DFT results

Within r²SCAN, K2Li2SnTe4 (Fmm2) (remark: without LO-TO splitting) is found to have a highest phonon wavenumber at q = 0 (without LO–TO splitting) of 359 cm-1.
Within HSE06, La3LuAg4O4 (I4mm) is found to have a formation energy per atom of -2.04 eV atom⁻¹.
Within HSE12s, 8H-SiC ((0001) biaxial strain, ε = +0.5%) is found to have a calculated minimum vertical band gap of 3.909 eV. Experimentally, unstrained SiC (3C, F-43m) has a smallest direct gap of 6.0 eV (298 K).
Within PET-OMat-S (machine-learned potential), CoAu2AgIn (P3m1) is found to have a formation energy per atom of 0.12 eV atom⁻¹.
Within PET-OMat-S (machine-learned potential), Al3BN2As2 (Cm) is found to have a lowest zone-center optical phonon frequency (negative if imaginary) of 105.5 cm-1.
NaInO2 (R-3m) was studied in AFQMC, where its cohesive energy per atom equals 4.227 eV atom⁻¹.
K3NaZn2Se4 (Cm) was studied in PBEsol, where its atomic volume equals 27.5 Å³/atom.
Within mBJ, CsKCu2Cd2S4 (Cmm2) (remark: doubtful) is found to have a reciprocal of the direction-averaged inverse hole effective mass of 2.381 mₑ.
Within OFR2, LaIrSiC (P4/nmm) is found to have a formation energy per atom of -0.74 eV atom⁻¹.
Within PBEsol, CdZn2PBr3 (Pm) (remark: without LO-TO splitting) is found to have a highest phonon wavenumber at q = 0 (without LO–TO splitting) of 393 cm-1.
Within HSE06, PbNi2Sn2O7 (I4/mmm) (lattice parameters set to BaNi2Sn2O7 values) is found to have a largest local magnetic moment (spin contribution) of 1.754 Bohr magnetons.
Within HSE06, Zr3InN (Pm-3m) (remark: without LO-TO splitting) is found to have a highest phonon wavenumber at q = 0 (without LO–TO splitting) of 486 cm-1.
Within HISS+SOC, Al4As2PSb (I-4) (lattice parameters set to Ga4As2PSb values) is found to have a calculated minimum vertical band gap of 1.885 eV.
SnSi6C7 (I-4m2) was studied in mBJ (remark: doubtful), where its reciprocal of the direction-averaged inverse hole effective mass equals 0.795 mₑ.
Within Stillinger-Weber (force field), Hg2Zn3S2Te3 (R3m) (remark: without LO-TO splitting) is found to have a highest phonon wavenumber at q = 0 (without LO–TO splitting) of 402 cm-1.
BaNbP2O8 (C2/m) (+0.75% uniaxial strain parallel to [100]) was studied in r²SCAN, where its atomic volume equals 14.7 Å³/atom.
Within MS0, MgSeS (Cm) is found to have an atomic volume of 22.6 Å³/atom.
Ag2O (Cmcm) was studied in PET-OMat-S (machine-learned potential), where its highest Gamma-point phonon wavenumber of the calculated cell equals 467.9 cm-1.
Na2Te5 (C2/m) was studied in HSE06, where its calculated minimum vertical band gap equals 0.661 eV.
Within rVV10, Ge3Sn2S5Se5 (P3m1) is found to have an atomic volume of 23.4 Å³/atom.
Within r2SCAN+rVV10+SOC, C49 HfSi2 (Cmcm) ((010) in-plane biaxial strain of +1.5%, no out-of-plane cell relaxation) is found to have a calculated band-gap energy of 0.00 eV. Experiment gives unstrained HfSi2 (Cmcm) a band gap of 0 eV (metallic, no gap).
Within r²SCAN, hawleyite (CdS) is found to have an atomic volume of 25.5 Å³/atom. Experimentally, CdS (F-43m) has a volume of 24.81 Å³/atom (diffraction).
BeZn3STe3 (R3m) was studied in HSE06, where its calculated band-gap energy equals 1.62 eV.
Within TM, YSc2InN4 (Pmmm) (+2.25% biaxial strain in the (010) plane, other dimensions held) is found to have a calculated minimum vertical band gap of 0.749 eV.
Within r²SCAN, RuPdP (F-43m) is found to have an a-axis length of 5.559 Å, a calculated density of 9.218 g/cm³, a mean nearest-neighbour (NN) spacing of 2.407 Å and an average distance between Pd and its 4 nearest neighbours of 2.407 Å.
Ba3Ca3BiSb2H3 (R32) was studied in HSE06, where its highest Gamma-point phonon wavenumber of the calculated cell equals 782.3 cm-1 and its formation energy referenced to the P-6m2 phases of BaCaBiH and BaCaSbH equals 0.497 meV/atom.
Na3LuI6 (R3) was studied in HSE06, where its calculated band-gap energy equals 4.66 eV.
Sr2CuO4 (I4/mmm) (pressure: 16 GPa) was studied in PBEsol, where its density of states within about 0.2 eV of the Fermi energy equals 0.334 states/eV per atom.
Y4Ga2N (I4/mmm) was studied in HSE06, where its lowest zone-center optical phonon frequency (negative if imaginary) equals 94.82 cm-1.
ZrSn2C3 (Imm2) was studied in LDA, where its calculated minimum vertical band gap equals 1.201 eV.
LaFe2Si (R-3m) was studied in PBEsol, where its C12 equals 100.5 GPa, its C13 equals 49.72 GPa, its C33 equals 155.4 GPa, its C44 equals 22.42 GPa, its largest local magnetic moment (spin contribution) equals 1.373 Bohr magnetons and its νH equals 0.318.
Within PBEsol, BaCaAs12 (Pm) (remark: without LO-TO splitting) is found to have a highest phonon wavenumber at q = 0 (without LO–TO splitting) of 224 cm-1.